First-principles data

monoclinic Ge6Se5 in C2/m by DFT (r2SCAN) => ⟨d⟩ from the Ge site to its 5 NNs 2.817 Å
hexagonal C4Ge3Si in P-6m2, uniaxial [11-20] strain of -1% by GW (G0W0@r2SCAN) => calculated band gap 2.20 eV
KZnCoH6 in P312, on the lattice of RbZnCoH6 by DFT-PBEsol => elastic stiffness coefficient c33 45.11 GPa, elastic stiffness coefficient c44 5.66 GPa, Poisson's ratio (Voigt–Reuss–Hill average) 0.302, longitudinal wave velocity of the polycrystalline aggregate 4.298 km s⁻¹, polycrystalline transverse sound velocity 2.290 km s⁻¹, elastic Debye temperature θD 341.5 K
tetragonal Co2Cu in I4/mcm by hybrid DFT (HSE06) => DOS near EF (about ±0.2 eV) 0.262 states/eV per atom, spin polarization near the Fermi level -4.07 %, max. atomic spin moment ms 2.172 Bohr magnetons
monoclinic Bi2In2Sb2Te9 in C2/m by DFT (LDA) (remark: doubtful: it includes the strain energy of another functional's geometry) => E_f -0.19 eV/atom
monoclinic GaIn3O16Ta4 in C2, fixed In3GaV4O16 cell by hybrid DFT (HSE06) => average nearest-neighbor distance ⟨dNN⟩ 1.908 Å, ⟨d⟩ from the Ta site to its 6 NNs 1.962 Å
rhombohedral C5Ti2WZr2 in R3m, R3m site ordering, fraction of unlike pairs = 12% by r2SCAN+SOC => calculated band gap 0.00 eV
rhombohedral C6H18Cr2N12 in R-3, uniaxial [1-100] strain of +1.6%, laterally clamped by r2SCAN+rVV10 => average nearest-neighbor distance ⟨dNN⟩ 1.122 Å, shortest C nearest-neighbour distance 1.164 Å, longest center-to-vertex distance in the C coordination polyhedron 1.164 Å
tetragonal CdCu2GeTe4 in I-4, -4.5% (001) biaxial strain, out-of-plane dimension fixed by hybrid DFT (HSE06) => calculated band gap 0.49 eV
tetragonal AlKTe2 in P42/m by DFT-PBEsol => volume per atom 46.1 Å^3/atom
tetragonal AlFe2GaRh2Ti2 in P-4m2 by TPSS (remark: doubtful: it includes the strain energy of another functional's geometry) => E_f -0.74 eV/atom
tetragonal NaNbO4Rb2 in I-42m by DFT (r2SCAN) => E_f -2.33 eV/atom
B-O5Ta2 by evGW0@r2SCAN => calculated band gap 4.89 eV [measured: O5Ta2 (phase not stated): band gap 4.0 eV (n-type)]
tetragonal O4Sn2Ti in P42/mbc, uniaxial [110] strain of -1.5% by DFT-PBEsol => calculated Eg (direct) 1.055 eV [measured: unstrained O4Sn2Ti (P42/mbc): band gap 1.5 eV (powder, surface photovoltage spectroscopy)]
MgGeP2 in I-42d by SCAN (remark: doubtful) => electron band mass 0.36 m_0
orthorhombic Rh3TiZr2 in Immm, uniaxial [001] strain of +4.5%, laterally clamped by DFT (r2SCAN) (remark: doubtful) => strain energy per atom 24.78 meV atom⁻¹
orthorhombic Al10Co3NiTi2 in Amm2 by DFT (r2SCAN) => calculated band gap 0.00 eV
Hg2SiSe4 in I-42m by SG4 => E_f -0.29 eV/atom
tetragonal Ca2CoNi3P4 in P-4m2 by PET-OMat-S (machine-learned potential) => volume per atom 14.5 Å^3/atom
alpha-As by HSE12s => DOS near EF (about ±0.2 eV) 0.058 states/eV per atom
tetragonal BeCu2GeS4 in I-4 by MGGAC => onset energy of strong light absorption (abs. coeff. 10/μm) 2.432 eV, R(589 nm) 25.00 %, refractive index at 589 nm 3.000, extinction coefficient k at 589 nm 0.041, refractive index at 193 nm 2.400, extinction coefficient k at 193 nm 1.316
orthorhombic CF3I in Cmce, pressurized to 1 GPa by HISS => calculated Eg (direct) 5.119 eV, direction-averaged hole mass mh (harmonic mean) 1.478 m_0
rhombohedral BGa2N4Sc in R3m by DFT-PBEsol => volume per atom 10.7 Å^3/atom
tetragonal Al2CNY6 in P4/mmm by hybrid DFT (HSE06) (remark: doubtful: it includes the strain energy of another functional's geometry) => E_f -0.83 eV/atom
tetragonal Rh4SbZn3 in I4/mmm by r2SCAN+SOC => DOS near EF (about ±0.2 eV) 0.198 states/eV per atom
CoAl2 in Fm-3m by MACE-MPA-0 (machine-learned potential) (remark: without LO-TO splitting) => highest Γ-point phonon frequency 280 cm⁻¹
BNH5Br in Cmc21 by r2SCAN+D3(BJ) (remark: doubtful) => direction-averaged hole mass mh (harmonic mean) 1.485 m_0
tetragonal CTe2 in P42/mnm, pressurized to 4 GPa by r2SCAN+D3(BJ) => ΔV/V -23.07 %
orthorhombic CdMg3P3Rb in Pmm2 by PET-OMat-S (machine-learned potential) => E_f -0.55 eV/atom
monoclinic Cr2Ir in C2/m by DFT-PBEsol (remark: doubtful) => unit cell dimension a 9.047 Å, c lattice constant 6.171 Å
Rh8Cu in I4/mmm, at 16 GPa by PET-MAD-S 1.6 (machine-learned potential) => volume per atom 12.8 Å^3/atom
monoclinic Pd2PtSe6 in C2/m by HSEsol => DOS near EF (about ±0.2 eV) 0.236 states/eV per atom